Calculated properties

Crystal, Space group, Case, Method, Remark, Result, experiment
GeN4Si2, P21/m, uniaxially strained by +2.4% along [001], GFN1-xTB (tight binding), -, volume 11.9 Å³ per atom, -
O8P4Zr7, P-1, uniaxially strained by +1% along [010], PBEsol, -, "energy relative to the unstrained cell 0.430 meV/atom; uniaxial stress, positive in tension 0.995 GPa", -
Cs2NiO2, I4/mmm, -0.8% equibiaxial strain in (001), PBEsol, doubtful, hole mass (harmonic mean over directions) 2.666 m_e, -
Co5Ni3Si2Ge2, Pmm2, -, r²SCAN, doubtful, density of states within about 0.4 eV of the Fermi level 0.670 states/eV per atom; spin polarisation near the Fermi level -7.55 %; largest spin moment on one atom 1.309 μB, -
Se4TaW, P-6m2, +1.5% equibiaxial strain in (0001), rev-vdW-DF2, -, strain normal to the (0001) plane -0.540 %, -
InGa2SbBi2, P3m1, +1.5% biaxial strain in the (0001) plane, PET-OMAD-S (machine-learned potential), -, "energy relative to the unstrained cell 3.580 meV/atom; mean in-plane stress, positive in tension 1.154 GPa", -
ordered MgS0.5Te0.5, P3m1, +2% equibiaxial strain in (0001), PBEsol, -, strain normal to the (0001) plane -2.437 %, -
FeSn2, Fmmm, uniaxially strained by +1% along [001], PBEsol, -, "density of states within about 0.4 eV of the Fermi level 0.536 states/eV per atom; largest spin moment on one atom 1.684 μB; energy relative to the unstrained cell 1.047 meV/atom; uniaxial stress, positive in tension 1.835 GPa", "unstrained FeSn2 (C16 (CuAl2 type), I4/mcm): ordered moment 1.64 μB (for Fe, 5 K)"
S2Ta, -, "2D sheet, under an in-plane biaxial strain of -1%", PBE, -, lowest optical phonon at the zone centre (negative if imaginary) 223.2 cm⁻¹, -
AlGa4In2ScSe12, P1, -, PBEsol0, -, calculated smallest direct gap 2.096 eV, -
ordered Hf0.5Zr0.5NF, P-4m2, +3% axial strain along [110] at fixed cross-section, PET-MAD-S 1.6 (machine-learned potential), -, "energy relative to the unstrained cell 13.95 meV/atom; uniaxial stress, positive in tension 12.81 GPa", -
SnGe3Se3Te, Pm, +3.6% shear strain between [100] and [010], rev-vdW-DF2, doubtful: the gap is so narrow that the bands may be inverted, hole mass (harmonic mean over directions) 0.271 m_e, -
KAgO, I4/mmm, -, HSEsol, -, calculated band gap 2.90 eV, -
AlC4Ta3, Cmmm, -, PBEsol, -, density of states within about 0.2 eV of the Fermi level 0.278 states/eV per atom, -
Ir3LaSi2, P6/mmm, -1% equibiaxial strain in (0001), rVV10, -, calculated band gap 0.00 eV, -
rutile HfO2, P42/mnm, -, PET-MAD-S 1.6 (machine-learned potential), -, energy relative to the P21/c structure 41.69 meV/atom, -
C3GeSn4, P-43m, -, PBE, -, Vickers hardness (empirical estimate) 8.203 GPa; longitudinal speed of sound in a polycrystal 5.103 km/s; transverse speed of sound in a polycrystal 2.951 km/s; elastic Debye temperature 362.9 K, -
As17Gd6Ir6, I-43m, -, PBE+U, -, lattice constant a 10.68 Å, -
B20 NiSi, -, -, PET-MAD-S 1.6 (machine-learned potential), without LO-TO splitting, highest zone-center phonon 384 cm⁻¹, "NiSi (Pnma): highest zone-centre phonon 398 cm⁻¹ (film, Raman scattering at room temperature)"
As4I3P3, -, "2D sheet, under an in-plane biaxial strain of +1%", PBE, -, mean distance to the nearest neighbour 2.545 Å; height between the outermost atoms 6.081 Å; shortest distance from P to its first shell of neighbours 2.295 Å; longest distance from P to its first shell of neighbours 2.615 Å, -
ordered Hg0.5Zn0.5S0.5Se0.5, R3m, +1.5% equibiaxial strain in (0001), HSE06@PBE, -, calculated smallest direct gap 1.175 eV, -
ordered Cd0.75Hg0.25Se, R-3m, -, WC, doubtful: it includes the strain energy of another functional's geometry, formation energy -0.42 eV per atom, -
AlGa2N3, Cmc21, -2.4% equibiaxial strain in (001), MACE-MPA-0 (machine-learned potential), -, volume 10.9 Å³ per atom, -
4H-Ge, -, +1.5% equibiaxial strain in (10-10), Tersoff (force field), -, lowest optical phonon at the zone centre (negative if imaginary) 74.88 cm⁻¹, -